Computed values

r2SCAN predicts that Ba3TlN (C2/m) has a site magnetic moment (max.) of 0.48 μB, a Js of 0.00 T, an abs(P(EF)) of 0.00 % and a FM stabilisation energy against the most favourable competing order of -77 meV per magnetic atom. RPBE predicts that the (001) surface of KSn3As3 (Pnma) has a non-dissociative CO2 adsorption energy with the RPBE functional of -0.14 eV. r²SCAN+rVV10 gives cubic PTO (Pm-3m) a B0 of 198 GPa. Experimentally, PbTiO3 (P4mm) has a bulk modulus of 81.56 GPa. r2SCAN gives NiRhAs6 (C2/m) a crystal elongation from the Wulff construction of 1.01, a flatness of the equilibrium crystal shape of 1, a fraction of the Wulff shape covered by the predominant {hkl} family of 18 %, a weighted surface energy of the Wulff shape of 0.86 J/m², a formation energy ΔEf for a 5 nm crystallite of -0.192 eV/atom and a sphericity of the equilibrium crystal shape of 0.94. the study of a defect (r²SCAN, against HSE06's band edges) predicts that interstitial Zn in Mg2GaSbN4 (Pmn21) has a ΔEf of the defect at midgap under optimal growth conditions for its formation of 2.48 eV and an interstitial E_f at EF = Eg/2 (elemental chemical potential) of 2.19 eV. rev-vdW-DF2 predicts that TaTe5 (Cmcm) has an average volume per atom of 31 Å3/atom. r²SCAN, against HSE06's band edges gives Mg on the Al site in Y4Al4O11 (P1) a deepest defect level measured from the nearest band edge of 0.61 eV, an acceptor charge transition level referenced to the VBM of 0.61 eV, a defect capture barrier Eb (classical) of 0.43 eV and a peak position of the acceptor luminescence band of 1.25 eV. r2SCAN predicts that La2Co2Ge2C (C2/m) has a mass density of 7.12 g/cm^3, an energy above the convex hull of competing phases of -16 meV atom⁻¹, an E_coh per atom of 5.24 eV/atom and a density of states at the Fermi level of 0.48 per eV per atom. spin-polarised G0W0@r²SCAN (with PBEsol+U's spin-orbit coupling added) predicts that monoclinic lithium manganese(III) oxide (start: r²SCAN) has an Eg (r²SCAN+G₀W₀+SOC) of 3.32 eV, a CBM spin splitting (G0W0+SOC, r²SCAN starting point) of 0.00 eV and an energy of the lowest unoccupied d level above the conduction band minimum (G0W0 on r2SCAN, with SOC) of 0.00 eV. r2SCAN predicts that a Mg8NbPd40Sb7(112) slab (I4/mmm) has a surface energy per unit area of 1.4 J/m². r²SCAN+U gives BaV10O15 (Cmce) an average volume per atom of 11 Å3/atom. Experiment gives it a volume of 10.47 Å³/atom (diffraction). r²SCAN+rVV10 predicts that CuMnInSe3 (Cm) has a site magnetic moment (max.) of 4.22 μB, a Js of 0.00 T and a FM stabilisation energy against the most favourable competing order of -41 meV per magnetic atom. a learned potential, quasi-harmonic to first order, on a structure that the potential relaxed and DFT didn't gives β-strontium orthosilicate (P2_1/c) a mean linear thermal expansivity at 300 K calculated with a machine-learned force field (MLFF) of 10.0 10⁻⁶/K, a mean linear thermal expansion coefficient from 300 to 1000 K predicted by a machine-learning potential of 11.2 10⁻⁶/K, a thermodynamic Grüneisen parameter at 300 K computed with a machine-learned interatomic potential of 1.24 and a constant-volume temperature derivative of pressure at 300 K from a machine-learned force field of 2.77 MPa/K. r²SCAN+U gives Ti2VO5 (Cc) an average volume per atom of 11 Å3/atom. r²SCAN+rVV10 gives orthorhombic Cu8GeS6 a total magnetic moment per atom of 0.0 μB/atom. r2SCAN gives a HgCd3Pb2(0001) slab (R-3m) (alt. termination) a surface energy per unit area of 0.3 J/m².